- LiSe<sub>3</sub>Ta (R3c, rhombohedral): LDA (remark: doubtful: it includes the strain energy of another functional's geometry) enthalpy of formation -0.77 eV/atom
- ordered Mg<sub>0.25</sub>Cd<sub>0.75</sub>Se<sub>0.5</sub>Te<sub>0.5</sub> (Amm2, orthorhombic): PBEsol (remark: without LO-TO splitting) highest phonon wavenumber at q = 0 (without LO–TO splitting) 263 cm^-1
- FrTl2NbS4 (I-42m), +1.6% uniaxial strain along [110]: r²SCAN mean atomic volume 32.6 Å3/atom
- NbC (columbium carbide) (Pm-3m, cubic): optB88-vdW calculated bandgap 0.00 eV [experiment: NbC (NaCl type, Fm-3m): band gap = 0 eV (a metal, no gap)]
- In<sub>2</sub>LiPS<sub>2</sub> (I-4m2, tetragonal): PBEsol elastic constant C<sub>13</sub> 35.91 GPa, elastic constant C<sub>33</sub> 51.64 GPa, elastic constant C<sub>44</sub> 26.53 GPa, Voigt-Reuss-Hill Poisson ratio ν<sub>VRH</sub> 0.303, longitudinal wave velocity of the polycrystalline aggregate 4.349 km s⁻¹, polycrystalline shear wave velocity 2.312 km s⁻¹
- Ta4Au (I4/m), +2% biaxial strain in the (110) plane: vdW-DF3-opt2 mean atomic volume 18.0 Å3/atom
- GeO<sub>6</sub>Pb<sub>3</sub> (R-3, rhombohedral): PBEsol mean atomic volume 13.2 Å3/atom
- BaCl<sub>3</sub>S<sub>3</sub>Sr<sub>2</sub>Tl<sub>3</sub> (Cm, monoclinic), +1% (001) biaxial strain: M06-2X calculated bandgap 5.31 eV
- CMgTa<sub>2</sub> (R3m, rhombohedral): vdW-DF2 (remark: doubtful: it includes the strain energy of another functional's geometry) enthalpy of formation -0.26 eV/atom
- BaZnO<sub>2</sub> (barium zinc oxide) (P3<sub>1</sub>21, trigonal), uniaxial strain ∥ [0001]: -3.6%: MACE-MPA-0+D3(BJ) (machine-learned potential) mean atomic volume 17.0 Å3/atom [experiment: unstrained BaZnO2 (P3121): volume = 17.00 Å³/atom (diffraction)]
- Br<sub>2</sub>I<sub>4</sub>Li<sub>2</sub>Te (C2, monoclinic): rVV10 isotropic shear modulus μ (Hill approximation) 7.46 GPa, aggregate Young's modulus Y (VRH) 19.28 GPa, highest zone-center phonon frequency of the computed cell 249.4 cm^-1, excess enthalpy over a mechanical mixture of P-31m Li<sub>2</sub>TeI<sub>6</sub> and P-31m Li<sub>2</sub>TeBr<sub>6</sub> 6.606 meV atom⁻¹, Voigt-Reuss-Hill Poisson ratio ν<sub>VRH</sub> 0.293
- HfRu2Ga (Immm): r²SCAN+SOC mean atomic volume 15.1 Å3/atom
- tetragonal Ca2La4Pb2ON (I4/mmm, No. 139), fixed Ca2La4Sn2ON cell: HSE06 density of states N(E) averaged over approximately E<sub>F</sub> ± 0.2 eV 0.524 states/eV per atom
- HfAuCu (P4/nmm): r²SCAN mean atomic volume 16.8 Å3/atom
- Nb5C2N3 (P-6m2): PET-OMat-S (machine-learned potential) isotropic shear modulus μ (Hill approximation) 179.5 GPa, aggregate Young's modulus Y (VRH) 447.1 GPa, elastic constant C<sub>11</sub> 519.2 GPa, elastic constant C<sub>12</sub> 169.6 GPa, elastic constant C<sub>13</sub> 144.1 GPa, elastic constant C<sub>33</sub> 700.7 GPa
- MgHg4STe4 (Imm2): SOGGA11 mean atomic volume 35.8 Å3/atom
- Ni2ZnSb (Fm-3m): MACE-MPA-0 (machine-learned potential) enthalpy of formation -0.10 eV/atom
- ordered AgGa<sub>0.5</sub>Al<sub>0.5</sub>O<sub>2</sub> (Pnnm, orthorhombic): r²SCAN calculated lowest direct band-gap energy E<sub>dir</sub> 1.552 eV
- AgPS (Pnma, orthorhombic), at p = 3 GPa: HSE06 calculated lowest direct band-gap energy E<sub>dir</sub> 1.062 eV
- CsF<sub>5</sub>FrRh (Pmmm, orthorhombic): PBEsol isotropic shear modulus μ (Hill approximation) 13.13 GPa, aggregate Young's modulus Y (VRH) 33.50 GPa, Voigt-Reuss-Hill Poisson ratio ν<sub>VRH</sub> 0.276, longitudinal wave velocity of the polycrystalline aggregate 2.845 km s⁻¹, polycrystalline shear wave velocity 1.583 km s⁻¹, θ<sub>D</sub> from the mean sound velocity 187.5 K
- AgNi<sub>2</sub>V (P4/mmm, tetragonal): r²SCAN+rVV10 density of states N(E) averaged over approximately E<sub>F</sub> ± 0.2 eV 0.909 states/eV per atom, average band velocity magnitude at E<sub>F</sub> 3.007 10⁵ m/s
- InZr<sub>3</sub> (P6<sub>3</sub>/mmc, hexagonal): r²SCAN ρ 7.182 g/cm^3, mean nearest-neighbor separation 3.124 Å, unit cell dimension a 6.314 Å, unit-cell parameter c 5.203 Å, mean Zr-site bond distance (CN = 12) 3.169 Å
- AlGa<sub>5</sub>N<sub>6</sub> (Cmmm, orthorhombic), +1% (001) biaxial strain: r²SCAN static relative permittivity 51.4
- Ag<sub>4</sub>S<sub>2</sub>Te<sub>2</sub>Ti (C2, monoclinic): PBEsol enthalpy of formation -0.35 eV/atom